Calculated properties

compound & space group & case & method & remark & result & experiment \\
\hline
Co2Ge & Pnma, #62 & - & PBE & doubtful & formation energy -0.14 eV atom⁻¹ & - \\
Sr3ScNbO7 & I4mm & - & PBEsol & - & volume 14.0 A^3/atom & - \\
GeSiO4 & Fmmm & - & GLLB-SC & doubtful & directionally averaged hole effective mass (harmonic mean) 2.179 m₀ & - \\
TiN & - & - & PBEsol & without LO-TO splitting & maximum zone-center phonon frequency (no LO-TO splitting) 536 cm⁻¹ & - \\
MoReSe4 & - & 2D form & PBE & - & formation energy -0.41 eV atom⁻¹ & - \\
TiWC & P3m1, #156 & - & MACE-MPA-0 (machine-learned potential) & without LO-TO splitting & maximum zone-center phonon frequency (no LO-TO splitting) 544 cm⁻¹ & - \\
CrIr3 & Pm-3m, #221 & - & MS2 & - & net spin moment 0.33 μ_B/atom & - \\
LaNi2P2 & I4/mmm, #139 & - & WC & - & electronic density of states near the Fermi level (within about 0.2 eV) 0.388 states/eV per atom & - \\
fluorite-type PtSn2 & - & under biaxial strain of -2.4% in the (001) plane, other dimensions fixed & PBE+SOC & - & electronic density of states near the Fermi level (within about 0.2 eV) 0.327 states/eV per atom; ⟨vF⟩ 8.359 10⁵ m/s & - \\
ScInAl2N4 & P3m1 & - & PBE & - & average high-frequency dielectric constant 5.877; mean long-wavelength refractive index 2.424 & - \\
Hf2ZrC3 & I4/mmm, #139 & - & optB86b-vdW & - & electronic density of states near the Fermi level (within about 0.2 eV) 0.137 states/eV per atom & - \\
HfTi3Si3Ge & Pm, #6 & - & PET-OMAD-S (machine-learned potential) & - & lowest q = 0 optical phonon frequency ν_opt (minus sign if imaginary) 120.6 cm⁻¹ & - \\
B5N2P3 & Imm2 & +1% biaxial strain in the (010) plane & PBE & - & a-axis lattice constant 3.001 Å; unit-cell parameter b 14.76 Å; c-axis lattice parameter 4.260 Å; mass per unit volume 3.080 g/cm³; avg. NN distance rNN 1.730 Å; min. B–1NN distance 1.593 Å & - \\
InAl2As3 & Imm2, #44 & - & PBE+D3 & - & theoretical Eg (direct) 0.871 eV & - \\
WS3 & P4/ncc, #130 & P = 3 GPa & PBEsol & - & ΔV/V -13.43 % & - \\
SnGe5N8 & R-3m, #166 & +2% [1-100] uniaxial strain & HSE06@PBE & - & theoretical electronic band gap 2.01 eV & - \\
Ni2Cu3 & R-3m & +1% uniaxial strain along [0001] & EAM (force field) & - & strain energy per atom 0.844 meV per atom; axial stress under uniaxial loading (tensile positive) 2.412 GPa & - \\
Ba2SbTaO6 & P4/mmm & - & MACE-MPA-0 (machine-learned potential) & - & isotropic shear modulus μ (Hill approximation) 54.37 GPa; E_Hill 140.2 GPa; C11 220.2 GPa; C12 62.06 GPa; C13 67.95 GPa; C33 167.4 GPa & - \\
MnCo3 & Pmmm, #47 & - & LAK & - & theoretical electronic band gap 0.00 eV & - \\
NaLiLu2O4 & I-4m2 & - & rSCAN & doubtful: it includes the strain energy of another functional's geometry & formation energy -3.10 eV atom⁻¹ & - \\
Sn4C3Ge & P3m1 & -1.2% biaxial strain in the (11-20) plane & LDA & - & volume 17.4 A^3/atom & - \\
CdSnO2 & P4mm, #99 & P = 1 GPa & rev-vdW-DF2 & - & volume 16.8 A^3/atom & - \\
Mn3SnAs & R-3m, #166 & - & HSEsol & not the ground state & maximum local spin moment 3.701 μB & - \\
Fe3ZnN & Pm-3m, #221 & - & PBE & doubtful & electronic density of states near the Fermi level (within about 0.2 eV) 0.938 states/eV per atom; spin polarization around the Fermi energy 2.50 %; maximum local spin moment 1.590 μB & - \\
mu-Nb7Co6 & - & uniaxial strain ∥ [0001]: +1%, transverse dimensions constant & PBE & - & theoretical electronic band gap 0.00 eV & - \\
PtZrTiS6 & - & 2D form & HSE03 & - & electron affinity (EA) 5.02 eV & - \\
Lu2Si2O7 & C2/m & - & revTPSS & doubtful: it includes the strain energy of another functional's geometry & formation energy -3.31 eV atom⁻¹ & - \\
CsCdSb & P4/nmm, #129 & - & r2SCAN+D4 & - & bulk modulus B0 21 GPa & - \\
MgCdSnGeO6 & R3, #146 & - & r2SCAN & - & electron effective mass 0.26 m₀ & - \\
Cd2Hg2S3Se & P3m1, #156 & - & PBEsol & - & volume 26.0 A^3/atom & - \\
SnGeSi2O8 & Pm, #6 & biaxially strained by +1.5% in the (001) plane & SevenNet-l3i5+D3(BJ) (machine-learned potential) & - & strain energy per atom 4.877 meV per atom; direction-averaged in-plane stress σip (positive for tension) 5.568 GPa & - \\
FeB & Pnma & -1% biaxial strain in the (001) plane & PBEsol & - & volume 7.6 A^3/atom & unstrained FeB (Pnma): volume 8.23 Å³/atom (300 K, diffraction) \\